1. LiNbO3-type ZnGeO3 (R3c): r²SCAN calculated band gap 2.4 eV
2. Cs1 Ga2 K1 Pb2 (#99): r²SCAN calculated band gap 0.0 eV
3. Ca3GeO (Imma), +2.25% uniaxial strain along [010], other dimensions held: LDA calculated band gap 0.0 eV [observed: unstrained Ca3GeO (Imma): band gap = 0.8 eV (powder, diffuse reflectance)]
4. C$_{8}$H$_{12}$P$_{4}$ (#2): LDA calculated band gap 2.1 eV
5. C$_{30}$H$_{32}$N$_{2}$O$_{2}$ (#2): HSE06+D3(BJ) (remark: doubtful: the cell isn't fully relaxed) calculated band gap 1.4 eV
6. C14 TiCr2 (P63/mmc), -2% biaxial strain in the (0001) plane: HISS calculated band gap 0.0 eV
7. La4 Se3 Sn1 (#139), -2.25% uniaxial deformation along [110], cell otherwise fixed: r2SCAN-L calculated band gap 0.0 eV
8. S1 Se2 Sn2 Zn1 (#36), cell parameters taken from Cd$_{2}$ZnSSe$_{2}$: r²SCAN calculated band gap 0.0 eV
9. LiLa2AuO2Te2 (P-4m2), on the lattice of LiLa2AuO2Se2: evGW0@r2SCAN calculated band gap 2.6 eV
10. Ge3 Se3 Sn1 Te1 (#6), +3.38% shear deformation between [010] and [100]: GW (G₀W₀@PBE) calculated band gap 0.7 eV
11. CaPtO3 (P63mc): evGW0@r2SCAN calculated band gap 4.0 eV
12. KNbO3 (Pm-3m), +2% uniaxial strain along [001]: DD-PBE0 calculated band gap 2.7 eV